1. Ba6MoWO12 in R-3: GGA-PBEsol (remark: doubtful) hole effective mass (harmonic mean over directions) 3.931 mₑ
2. Pb6SSe5 in C2/m, +1% biaxial strain in the (100) plane, other dimensions held: TPSS calculated E_gap 0.42 eV
3. ordered GeTe0.5Se1.5 in P-3m1: rVV10 formation energy per atom -0.04 eV per atom
4. Sc2Cu2S2TeSe in Cm: r²SCAN calculated E_gap 0.58 eV
5. Ag3K3P2 in R-3m: r2SCAN+D4 calculated E_gap 1.40 eV
6. Mg2Cd3S5 in R-3m, +1% biaxial strain in the (10-10) plane: r²SCAN perpendicular strain ε⊥ along the (10-10) normal -0.715 %
7. As2Ba in C2/c: PET-OMat-S (machine-learned potential) G_VRH 15.39 GPa, E_Hill 40.41 GPa, Poisson's ratio (Voigt–Reuss–Hill average) 0.313, polycrystalline P-wave velocity 3.252 km s⁻¹, vt (polycrystal) 1.697 km s⁻¹, elastic-constant Debye temperature TD 182.4 K
8. vacancy-ordered double perovskite Cs2TeCl6 in Fm-3m: DFT-LDA atomic volume 28.2 Å^3/atom [expt.: volume 31.65 Å³/atom (diffraction)]
9. Ag3Al2Cu in P3m1: PET-OMat-S (machine-learned potential) compression modulus 92 GPa
10. K2NbO6Ru in P4/mmm: GGA-PBEsol (remark: doubtful) compression modulus 191 GPa
11. Ga3Hf2Nb3Ti3Zr in Cmm2: HSE calculated E_gap 0.00 eV
12. In2Ga2AlAs5 in R3m: PET-MAD-S 1.6 (machine-learned potential) atomic volume 25.1 Å^3/atom
13. NbW4RuC6 in P-6m2: HSE N(E) within ~0.4 eV of EF 0.251 states/eV per atom
14. ordered Al1.5Ga0.5O3 in Pc, +1% uniaxial strain along [010]: HSE06+BSE n(589 nm) with excitonic effects 1.922
15. Cl4Rb3Tl in I4/mmm, +3% biaxial strain in the (100) plane, other dimensions held: r²SCAN mean NN distance 3.282 Å, minimum distance from Tl to its nearest neighbors 3.281 Å, maximum first-shell Tl–neighbour separation r_max 3.380 Å
16. AgAl2Cu in I-4m2: r²SCAN ρλ figure of merit for basal-plane transport 8.100 10⁻¹⁶ Ω m², out-of-plane (c-axis) ρλ product 9.601 10⁻¹⁶ Ω m²
17. LuSc2InN4 in Pmmm: DFT-LDA calculated E_gap 0.48 eV
18. Sc3Zr in Pmm2: r²SCAN N(E) within ~0.2 eV of EF 1.644 states/eV per atom, ⟨vF⟩ 1.862 10⁵ m/s, intraband plasma frequency ωp (isotropic average) 3.009 eV, mean ρ0 × λ over crystal directions 12.97 10⁻¹⁶ Ω m²
19. LiZn2GaMg in I-4m2: HISS N(E) within ~0.2 eV of EF 0.367 states/eV per atom
20. CsTiO6I in P312: PBEsol0 calculated E_gap 4.34 eV
21. ordered Cd0.75Hg0.25Te in R3m: vdW-DF3-opt2 (remark: doubtful: it includes the strain energy of another functional's geometry) formation energy per atom -0.30 eV per atom
22. Ag2CuSiTe4 in I-42m: r2SCAN+SOC N(E) within ~0.2 eV of EF 0.460 states/eV per atom
23. CuInC4N4 in P-43m: SevenNet-0 (machine-learned potential) formation energy per atom 0.38 eV per atom
24. ZrReSeTe3 in P3m1: rVV10 second-order elastic constant C33 50.41 GPa, second-order elastic constant C44 8.83 GPa, Poisson's ratio (Voigt–Reuss–Hill average) 0.341
25. NbSn in P213: rSCAN atomic volume 20.1 Å^3/atom
26. Cs5H4F in R-3m: r2SCAN+D3(BJ) (remark: without LO-TO splitting) maximum zone-center phonon frequency (no LO-TO splitting) 737 cm^-1
27. BC8 Si, -1% biaxial strain in the (111) plane: modified Tersoff (force field) E_strained − E_unstrained 1.135 meV/atom, average in-plane stress (tensile positive) -1.003 GPa
28. Ge2SSeSnTe in Cm: MACE-MPA-0 (machine-learned potential) atomic volume 26.1 Å^3/atom
29. famatinite Cu3S4Sb: HSE (remark: doubtful) calculated lowest direct band-gap energy E_dir 0.822 eV [expt.: band gap 0.74 eV (famatinite, 298 K)]
30. marcasite-type RuSb2 in Pnnm: HSE formation energy per atom -0.44 eV per atom [expt.: formation enthalpy -50.39 kJ/mol (powder, high-temperature direct synthesis calorimetry)]
31. NiSi2 in Pnnm: r²SCAN calculated E_gap 0.00 eV
32. sinoite (N2OSi2), +2.25% shear strain between [001] and [100]: r²SCAN static dielectric constant 5.9 [expt.: unstrained N2OSi2 (orthorhombic, Cmc21): static permittivity 6.1 (ceramic, sintered with Li2O additive)]